DFT results

We ran r2SCAN meta-GGA on tetragonal Ru3W5 in #115 (remark: doubtful) and found that its near-Fermi-level density of states (DOS, window half-width ≈ 0.2 eV) is 0.858 states/eV per atom. Experimentally, unstrained IrNb3 (Pm-3n) has a volume of 16.92 Å³/atom (diffraction). When A15 IrNb3 (-0.5% biaxial strain in the (001) plane) is calculated with r2SCAN meta-GGA, the volume per atom is 16.9 Å³/atom. We ran DFT-LDA on Li3TaS3Te in R3m and found that its volume per atom is 27.0 Å³/atom. When triclinic ordered ScTe0.5Se1.5 in #1 (-4.5% biaxial strain in the (010) plane, other dimensions held) is calculated with r²SCANh, the computed minimum vertical band gap is 1.063 eV. We ran PET-OMat-S (machine-learned potential) on rhombohedral AlKSbH in #160 and found that its stiffness matrix element C44 is 6.56 GPa, its ν (Hill average) is 0.282, its longitudinal wave velocity of the polycrystalline aggregate is 3.732 km s⁻¹, its S-wave velocity of the polycrystalline material is 2.055 km s⁻¹ and its elastic Debye temperature θD is 228.1 K. We ran DFT-LDA on rhombohedral Au3Ag3O4 in #166 and found that its near-Fermi-level density of states (DOS, window half-width ≈ 0.2 eV) is 0.717 states/eV per atom. When SrZn2In in F-43m is calculated with HISS (remark: doubtful), the avg. Fermi velocity vF is 10.46 10⁵ m/s. We ran GGA-PBEsol on tetragonal Mg2BaH6 in #123 and found that its static εr is 9.4. When rhombohedral ordered MgSn0.5Si0.5O3 in #146 is calculated with DFT-LDA, the bulk elastic modulus is 181 GPa. When monoclinic Fe2TlNaSe4 in #5 is calculated with GGA-PBEsol, the arithmetic mean of the Voigt and Reuss shear moduli is 6.74 GPa, the VRH-averaged elastic modulus E is 18.69 GPa, the maximum spin magnetic moment on a single atom is 2.547 Bohr magnetons, the ν (Hill average) is 0.386, the longitudinal wave velocity of the polycrystalline aggregate is 2.514 km s⁻¹ and the S-wave velocity of the polycrystalline material is 1.082 km s⁻¹. We ran HSE06 hybrid DFT on tetragonal AlBAs2 in #115 (-1.5% biaxial strain in the (001) plane) and found that its computed minimum vertical band gap is 1.226 eV, its E_strained − E_unstrained is 4.912 meV atom⁻¹ and its mean biaxial stress (tension positive) is -2.989 GPa. As measured, Ga0.6Al0.4Sb (alloy, F-43m) has a band gap of 1.16 eV (300 K, cast ingot, p-type 8.6e17 to 2.8e18 cm-3, optical). We ran HSE06 hybrid DFT on rhombohedral ordered Ga0.6Al0.4Sb in #160 and found that its computed band gap Eg is 0.96 eV.